Calculated properties

AgAuI₂ (112̄0) surface (space group R3m), 4.6 Å slab by PBE0@PBE => electron affinity 2.68 eV
Tl2CdSnTe4 (space group I-42m), (100) surface, 8.7 Å film by r2SCAN+rVV10 => electron affinity 4.32 eV
sinoite (Si₂N₂O), (0 1 0) face, 5.5 Å slab by GGA-PBE => electron affinity 3.76 eV
LuF3 (space group P-3c1), (0001) surface, 3.4 Å film by optB88-vdW => electron affinity 2.84 eV
ZnO (101̄0) surface, 11.4 Å slab by PBE+D4 => electron affinity 4.96 eV [observed: electron affinity = 4.6 eV ((10-10) face)]
As2O3 (space group Fdd2), sheet, 1 layer by PBE+D3(BJ) => electron affinity 2.09 eV
HfSSe, 2D sheet by HSE06 hybrid DFT (remark: doubtful) => electron affinity 4.75 eV
InBAsP (1 0 0) surface (space group Pmn2₁), 3.7 Å slab by GGA-PBEsol => electron affinity 4.14 eV
chalcopyrite CdSnAs2 (space group I-42d), (110) surface, 4.3 Å film by GGA-PBE => electron affinity 4.25 eV [observed: CdSnAs2 (I-42d): electron affinity = 4.9 eV]
ScGe₂SbS₅ (space group P3m1), 2D sheet, thickness 1 layer by rVV10 (remark: doubtful) => electron affinity 4.54 eV
Na3HF2 (space group C2/m), (100) surface, 10.0 Å film by SCAN => electron affinity 0.58 eV
ordered Zr₀.₅Ti₀.₅O₂ (1 0 0) surface (space group Pmn2₁), 5.8 Å slab by GGA-PBEsol => electron affinity 3.44 eV